First-principles data

DFT (PBEsol) predicts that MnFe2Co2Ni7 intermetallic (space group P2/m) has an enthalpy of formation of -0.06 eV/atom.
SevenNet-l3i5+D3(BJ) (machine-learned potential) gives S_As^× in a sheet of AsSbSTe2 (+1.5% in-plane biaxial strain, 35-atom supercell, referenced to the pure elements) an energy of formation of 0.26 eV.
HSEsol gives cubic Li3Bi a computed largest energy gap near the Fermi level of 0.822 eV and a computed energy of the lowest unoccupied state relative to the highest occupied state of 0.822 eV. Experiment gives Li3Bi (Fm-3m) a band gap of 0.7 eV (thermal gap).
DFT (PBE) predicts that the (11-20) surface plane of TlBi2 intermetallic (space group P6/mmm) (film 8.6 angstroms in thickness) (remark: doubtful) has a DOS within ~0.2 eV of E_F of 0.493 states/eV per atom.
DFT-LDA predicts that a sheet of Janus SnSSe (space group P3m1) (1L) has a computed VBM–CBM gap of 0.86 eV. In experiments on SnSSe (alloy, P-3m1), the band gap is 1.59 eV (nanostructure, diffuse reflectance).
GFN1-xTB (tight binding) gives B substituting for C in Si2CGe (space group P-4m2) (12.5% B) a DOS within ~0.4 eV of E_F of 0.201 states/eV per atom.
DFT (PBEsol) predicts that the (11-20) surface plane of AlBN2 (space group R3m) (film 7.2 angstroms in thickness) (remark: doubtful: it includes the strain energy of another functional's geometry) has an E_surf of 1.30 J/m2.
DFT (PBEsol) gives AsPNb2O8 (space group Pc) an As–neighbour distance averaged over the 3 closest atoms of 1.887 angstrom and a P–neighbour distance averaged over the 3 closest atoms of 1.682 angstrom.
PET-OMat-S+D3(BJ) (machine-learned potential) gives v_Ge^× in SnGeSiN4 (space group P21/m) (vs. pure elements, 28 atoms/cell) an energy of formation of 9.07 eV.
DFT-LDA gives a sheet of Bi4Sb2Te9 (space group C2/m) (thickness of 2 layers) a computed minimum direct band gap of 0.510 eV.
r2SCAN meta-GGA gives Rb6ClBr5 (space group C2/m) a unit-cell parameter a of 11.61 angstrom, a b of 8.197 angstrom, a length of lattice vector c of 9.154 angstrom, a calculated density of 3.811 g/cc, an average nearest-neighbor distance ⟨d_NN⟩ of 3.519 angstrom and a Cl–neighbour distance averaged over the 8 closest atoms of 3.524 angstrom.
optB88-vdW predicts that IrRuO4 (iridium ruthenium oxide) (space group Cmmm) has an enthalpy of formation of -1.26 eV/atom.
PBE+D3(BJ) predicts that TaNbWSe4S2 (space group Cm) (remark: doubtful) has a DOS within ~0.2 eV of E_F of 0.223 states/eV per atom.
PET-MAD-S 1.6 (machine-learned potential) predicts that TaNbW2S2O6 (space group Cm) (remark: doubtful: the cell and its end members may not have kept one structure) has an enthalpy of mixing ΔH_mix from the Cmm2 end members TaNbW2O8 and TaNbW2S8 of 171.0 meV atom⁻¹.
SCAN predicts that Rb2CaSnCl5Br (space group Amm2) (remark: doubtful) has a conduction-band effective mass of 0.49 m₀.
DFT (PBE) gives a (010) film of NbMn (about 11 Å thick ({110} on the underlying cubic axes), with Fe for the outermost Mn) a DOS within ~0.2 eV of E_F of 1.028 states/eV per atom, a spin polarization around the Fermi energy of 15.71 % and a largest local spin magnetic moment μ_spin of 1.704 Bohr magnetons.